ZrSe2 (P63/mmc, no. 194), isolated sheet, 1-layer / PBE+D3(BJ) / VBM depth below vacuum 6.3 eV; vs experimental value: ZrSe2 (P-3m1): ionisation energy = 6.12 eV (single crystal, (001) face, photoemission)